Crystal  Symmetry  Method  Remark  Volume [Å³ per atom]  experimental value
K2PdO3  C2/m  DFT (PBEsol)  -  14  -
CsPbBr3  Cmcm  DFT (PBEsol)  -  37  CsPbBr3 (Pnma): volume 39.66 Å³/atom (293 K, diffraction)
SiGe5  P-4m2  GFN1-xTB (tight binding)  -  24  -
monoclinic CCr2Ga  C2/m  DFT (PBEsol)  doubtful: it relaxed to a cell whose proportions differ from the given one's by over 8%  11  -